When intermetallic AgAuCuIn (P3m1) is calculated with AM05 (remark: doubtful: it includes the strain energy of another functional's geometry), the heat of formation is 0.10 eV atom⁻¹.

We ran DFT (PBE) on manganese gold phosphide (MnAuP) (P-62m) (remark: doubtful) and found that its heat of formation is 0.11 eV atom⁻¹.

As measured, AlCo (Pm-3m) has a formation enthalpy of -110.5 kJ/mol (cubic, 298 K). When B2 AlCo (Pm-3m) is calculated with r2SCAN meta-GGA (remark: doubtful: it includes the strain energy of another functional's geometry), the heat of formation is -0.56 eV atom⁻¹.

We ran DFT (PBE) on iron indium oxide (Fe3InO6) (R3) and found that its heat of formation is -1.29 eV atom⁻¹.

We ran DFT (PBE) on lead hafnium molybdenum oxide (PbHfMoO6) (F-43m) and found that its heat of formation is -2.27 eV atom⁻¹.

We ran r²SCAN+rVV10 on Sr2TiSnO6 (C2/m) (remark: doubtful: it includes the strain energy of another functional's geometry) and found that its heat of formation is -3.08 eV atom⁻¹.

We ran DFT (PBEsol) on Mn2Co2N (Cmmm) and found that its heat of formation is -0.16 eV atom⁻¹.

In experiments on Cu3SbS4 (I-42m), the formation enthalpy is -0.321 eV/atom (powder, 298 K, EMF). When Cu3SbS4 (I-43m) is calculated with rSCAN, the heat of formation is 0.23 eV atom⁻¹.